First-principles data

crystal  space group  system  functional  remark  result  experiment
Hf6ZrC7 (hafnium zirconium carbide)  #166  -  DFT (PBE)  -  density of states within about 0.4 eV of the Fermi level 0.151 states/eV per atom  -
rutile TiO2  P42/mnm  -0.5% biaxial strain in the (001) plane  Buckingham (force field)  without LO-TO splitting  highest zone-center phonon 885 cm-1  unstrained TiO2 (rutile, P42/mnm): highest zone-centre phonon = 826 cm⁻¹ (Raman)
Co3RuSi4  R3  -  MACE-MPA-0 (machine-learned potential)  -  formation energy -0.6 eV/atom  -
Ni3SeO6  #146  -0.5% (10-10) biaxial strain  DFT (PBEsol)  not the ground state  lattice constant c 13.35 Å; density 6.120 g/cm³; mean distance to the nearest neighbour 1.904 Å; shortest distance from Se to its first shell of neighbours 1.840 Å; longest distance from Se to its first shell of neighbours 1.929 Å; strain normal to the (10-10) plane 0.438 %  -
MgZnO2  I41/amd  -0.5% uniaxial strain along [100]  DFT (PBEsol)  -  energy relative to the unstrained cell 0.171 meV/atom; uniaxial stress, positive in tension -1.016 GPa  -
PbBr2  -  sheet  DFT (PBE)  without LO-TO splitting  highest zone-center phonon 134 cm-1  -
CsPbBrCl2 perovskite  #123  -  DFT (PBE)  -  hole mass (harmonic mean over directions) 0.200 m_e  -
low-temperature trilithium arsenate  -  [001] axis strained uniaxially by +2.4%  SCAN  -  hole mass (harmonic mean over directions) 2.969 m_e  -
Na4HgAs2 (sodium mercury arsenide)  #166  -  DFT-LDA  -  calculated smallest direct gap 0.733 eV  -
YZrNO2  #51  -  r2SCAN meta-GGA  -  hole mass (harmonic mean over directions) 0.519 m_e  -
WReS3Se  #156  -  PBE+D3(BJ)  without LO-TO splitting  highest zone-center phonon 413 cm-1  -
disilver trioxide  #224  -  DFT-LDA  -  density of states within about 0.2 eV of the Fermi level 0.711 states/eV per atom  -
HfPtS4 (hafnium platinum sulfide)  #10  under biaxial strain of +1.5% in the (100) plane, other dimensions fixed  rev-vdW-DF2  -  electron effective mass 0.43 m_e  -
Li6WO6 (lithium tungsten oxide)  #148  -  DFT (PBE)  -  lattice constant a 5.742 Å; lattice constant c 13.70 Å; density 4.093 g/cm³; mean distance to the nearest neighbour 1.920 Å  -
Sr2GeMnO6  #164  -  BLYP  not the ground state  largest spin moment on one atom 2.642 μB  -
SiGe  #156  +1.5% (0001) biaxial strain  GFN1-xTB (tight binding)  -  volume 24 Å³/atom  -
ZrCr4N5 (zirconium chromium nitride)  #139  -  r2SCAN meta-GGA  -  density of states within about 0.2 eV of the Fermi level 0.224 states/eV per atom; spin polarisation near the Fermi level 23.13 %; largest spin moment on one atom 2.800 μB  -
MgZnIn4O8 (magnesium zinc indium oxide)  #216  -  BLYP  -  calculated smallest direct gap 1.265 eV  -
HfSnSe4 (hafnium tin selenide)  #123  1 GPa  DFT (PBE)  -  volume 25 Å³/atom  -
Bi2FeAlO6  R3  -  DFT (PBE)  not the ground state  lattice constant a 5.549 Å; lattice constant c 13.87 Å; density 8.036 g/cm³; mean distance to the nearest neighbour 2.009 Å; shortest distance from Bi to its first shell of neighbours 2.290 Å; longest distance from Bi to its first shell of neighbours 2.516 Å  -
Fe-Co compound FeCo7  #35  [010] axis strained uniaxially by +2%  EAM (force field)  -  energy relative to the unstrained cell 3.816 meV/atom; uniaxial stress, positive in tension 5.510 GPa  -
CuPt-ordered In2AsSb  #160  under biaxial strain of +1% in the (10-10) plane, other dimensions fixed  DFT (PBEsol)  -  energy relative to the unstrained cell 2.116 meV/atom; mean in-plane stress, positive in tension 1.079 GPa  -
Fe-Pt-Ni compound FePtNi2  #51  [100] axis strained uniaxially by +1.2%  DFT (PBEsol)  -  density of states within about 0.2 eV of the Fermi level 0.800 states/eV per atom; spin polarisation near the Fermi level -56.28 %; largest spin moment on one atom 2.976 μB; energy relative to the unstrained cell 1.377 meV/atom; uniaxial stress, positive in tension 3.235 GPa  -
Mo  Im-3m  -  DFT-LDA  -  volume 15 Å³/atom  volume = 15.59 Å³/atom (diffraction)